Q: What does HSE06 hybrid DFT give for rhombohedral Al1 B1 N2 (space group R3m, no. 160) (+0.75% shear strain between [1-100] and [0001])?
A: The calculated minimum direct band gap is 5.201 eV.

Q: What does N12 give for Ca3NbVO8 (space group Cm) (remark: doubtful)?
A: The average electron effective mass is 4.14 m_0.

Task: estimate the r2SCAN+SOC result for orthorhombic Hg1 Nb1 Rh2 (space group Fmmm, no. 69).
Answer: density of states N(E) averaged over approximately EF ± 0.4 eV 0.419 states/eV per atom

In experiments on HfS3 (monoclinic ZrSe3-type, P21/m), a = 5.114, b = 3.608, c = 8.974 Å (powder XRD, on the paper's own axes). In experiments on unstrained HfS3 (P21/m), the density is 5.7 g/cm³.
Task: estimate the HSE06+D3 result for HfS3 (space group P21/m) (+4.5% uniaxial strain along [010]).
Answer: length of lattice vector a 5.036 Å, b-axis length 3.738 Å, c 9.001 Å, crystallographic density Dx 5.422 g cm⁻³, average nearest-neighbour interatomic distance 2.326 Å and shortest Hf nearest-neighbour distance 2.600 Å

Q: What does WC give for trigonal Ag1 Pd2 Sn2 (space group P-3m1, no. 164)?
A: The lowest zone-centre optic mode frequency (negative when imaginary) is 82.22 1/cm.

Task: estimate the r2SCAN meta-GGA result for rhombohedral Ba2 Co1 Ga1 (space group R3m, no. 160) (+0.5% uniaxial strain along [11-20]) (remark: doubtful).
Answer: mean Fermi velocity ⟨vF⟩ 1.935 10⁵ m/s

Q: What does GAM give for triclinic Br2 I4 In1 Na1 Sr2 (space group P1, no. 1)?
A: The average electron effective mass is 0.91 m_0.

Task: estimate the GGA-PBEsol result for tetragonal Pb4 S3 Se2 Zn1 (space group I4mm, no. 107) (remark: without LO-TO splitting).
Answer: top zone-centre optical mode 242 1/cm

Task: estimate the r2SCAN meta-GGA result for rhombohedral Cd1 S3 Te2 Zn4 (space group R3m, no. 160) (at 4 GPa).
Answer: calculated minimum direct band gap 0.885 eV

Task: estimate the DFT-LDA result for tetragonal Ga1 Ge1 Nb2 Sb2 (space group P-4m2, no. 115).
Answer: formation energy from the elements -0.42 eV atom⁻¹

Measurements on unstrained BeSe (F-43m) find a band gap of 4.0 eV.
Q: What does HLE17 give for zinc-blende BeSe (space group F-43m, no. 216) (-2.4% biaxial strain in the (111) plane)?
A: The calculated band gap is 3.83 eV.

Q: What does GAM give for tetragonal Cd4 S1 Se2 Te1 (space group P-4m2, no. 115)?
A: The formation energy from the elements is -0.49 eV atom⁻¹.